First-principles data

[DFT (PBEsol)] Ca2NiTeO6 in P21/c, temperature: 300 (remark: without scattering by spins): lattice thermal conductivity in its best direction at 300 K by the Boltzmann equation in PBEsol = 5.05 W/(m K), mean lattice thermal conductivity with one isotope of each element at 300 K by the Boltzmann equation in PBEsol = 4.65 W/(m K), lattice thermal conductivity along a at 300 K by the Boltzmann equation in PBEsol = 4.66 W/(m K), lattice thermal conductivity along b at 300 K by the Boltzmann equation in PBEsol = 4.42 W/(m K), lattice thermal conductivity along c at 300 K by the Boltzmann equation in PBEsol = 4.46 W/(m K)
[r2SCAN+rVV10] B1 yttrium phosphide: bulk modulus = 92 GPa
[G0W0 with spin-orbit coupling] Tl2PbZrSe4 in C2/c: calculated band gap = 1.1 eV
[r2SCANh, of the electrons alone, at long wavelengths] Mg2ZnTe3 in Cc: birefringence = 0.010, refractive index = 2.359
[r2SCAN, at 300 K with vibrations] Ca3Rh7B2 in R-3m: volume at 300 K with vibrations by r2SCAN = 15.72 Å³ per atom
[DFT (r2SCAN)] La2SiP in Cmcm: density = 5.11 g/cm³, energy above competing phases = 11 meV/atom, cohesive energy = 5.28 eV/atom, states at Fermi level = 0.44 per eV per atom
[DFT (r2SCAN)] Cr5Ga in Cmmm: largest atomic moment = 2.66 μB, magnetisation = 0.43 T, size of the spin polarisation at Fermi level = 31 %
[DFT (r2SCAN)] CoNi in R-3m: energy of formation = 0.0 eV/atom
[hybrid DFT (HSE06)] SrLaMgRuO6 in Pc: calculated band gap = 2.5 eV
[DFT (r2SCAN)] BaAl2Sb2O7 in R32, (01-12) face: surface energy = 0.9 J/m2
[DFT (r2SCAN)] CuMg2GaSe4 in I-42m: lattice thermal conductivity along a at 300 K by the Boltzmann equation in r2SCAN = 5.91 W/(m K), lattice thermal conductivity along b at 300 K by the Boltzmann equation in r2SCAN = 5.91 W/(m K), lattice thermal conductivity along c at 300 K by the Boltzmann equation in r2SCAN = 5.49 W/(m K), free path beyond which half of the heat is carried at 300 K by the Boltzmann equation in r2SCAN = 95.0 nm, mean lattice thermal conductivity with one isotope of each element at 300 K by the Boltzmann equation in r2SCAN = 5.88 W/(m K), share of the heat-carrying phonons' scattering that is by four-phonon collisions at 300 K by the Boltzmann equation in r2SCAN = 17.0 %
[DFT (r2SCAN)] NaInW2O8 (sodium indium tungstate) in P2/c: volume = 12 Å³/atom; vs measured: volume 12.27 Å³/atom (diffraction)
[DFT (r2SCAN)] NdBiO2Cl2 in P4mm: density = 6.77 g/cm³, energy above competing phases = 2 meV/atom
[DFT (r2SCAN)] NdCoGe in P4/nmm: shear modulus = 45 GPa, Young's modulus = 113 GPa
[DFT (r2SCAN)] Y3SnSe2 in P-3m1: density = 5.73 g/cm³, energy above competing phases = 57 meV/atom, cohesive energy = 5.07 eV/atom, states at Fermi level = 0.34 per eV per atom
[DFT (r2SCAN)] Ti6Al2H in Fm-3m: density = 4.27 g/cm³, energy above competing phases = 7 meV/atom, cohesive energy = 4.52 eV/atom, states at Fermi level = 0.57 per eV per atom